## beta′-ZnAg [Pm-3m]
DFT (PBEsol) results
electronic DOS in a window of about ±0.2 eV centered on the Fermi energy: 0.240 states/eV per atom
Fermi-surface average of vF: 14.12 10⁵ m/s
Voigt–Reuss–Hill shear modulus: 28.44 GPa
Young's modulus E in the Hill approximation: 78.94 GPa
elastic tensor component C11: 125.9 GPa
elastic tensor component C12: 113.2 GPa
experimental value: C11 101.9 GPa (ultrasonic pulse-echo data of Matsuo 1980)

## α-Ta2C [P-3m1], +2% biaxial strain in the (0001) plane, other dimensions held
DFT (PBE) results
electronic DOS in a window of about ±0.2 eV centered on the Fermi energy: 0.255 states/eV per atom
Fermi-surface average of vF: 4.086 10⁵ m/s
ΔE vs. the undeformed cell: 21.14 meV/atom
mean in-plane stress (negative in compression): 11.63 GPa

## Ti2SiV [P4/mmm]
WC results
electronic DOS in a window of about ±0.2 eV centered on the Fermi energy: 1.043 states/eV per atom

## TiNb3CN3 [P4/mmm], +1% biaxial strain in the (001) plane
DFT (PBEsol) results
remark: doubtful: the k-mesh, or the interpolation on it, may be too coarse
electronic DOS in a window of about ±0.2 eV centered on the Fermi energy: 0.494 states/eV per atom

## YCl [Pm-3m]
rev-vdW-DF2 results
electronic DOS in a window of about ±0.2 eV centered on the Fermi energy: 0.445 states/eV per atom
Fermi-surface average of vF: 7.396 10⁵ m/s
total energy with respect to the R-3m structure: 443.0 meV/atom

## α-ZrSi
vdW-DF-cx results
electronic DOS in a window of about ±0.2 eV centered on the Fermi energy: 0.261 states/eV per atom

## TaWO4 [I-4m2]
vdW-DF-C09 results
electronic DOS in a window of about ±0.2 eV centered on the Fermi energy: 0.222 states/eV per atom

## NbS2, two-dimensional crystal
DFT (PBE) results
electronic DOS in a window of about ±0.2 eV centered on the Fermi energy: 0.624 states/eV per atom
mean 2D Young's modulus: 85.78 N/m

## PtPdSi [F-43m], +3% biaxial strain in the (001) plane, other dimensions held
DFT-LDA results
electronic DOS in a window of about ±0.2 eV centered on the Fermi energy: 0.439 states/eV per atom
Fermi-surface average of vF: 6.871 10⁵ m/s

## TaNi2 [I4/mmm], (100)-plane biaxial strain: +0.75%
PBE+SOC results
electronic DOS in a window of about ±0.2 eV centered on the Fermi energy: 0.488 states/eV per atom
Fermi-surface average of vF: 3.799 10⁵ m/s

## ThP2 [P4/nmm]
r2SCAN meta-GGA results
electronic DOS in a window of about ±0.2 eV centered on the Fermi energy: 0.381 states/eV per atom

## NbWMo2S5Se3, two-dimensional crystal, -2% in-plane biaxial strain
GFN1-xTB (tight binding) results
electronic DOS in a window of about ±0.2 eV centered on the Fermi energy: 0.589 states/eV per atom
ΔE vs. the undeformed cell: 7.510 meV/atom
average in-plane stress (tensile positive): -1.990 N/m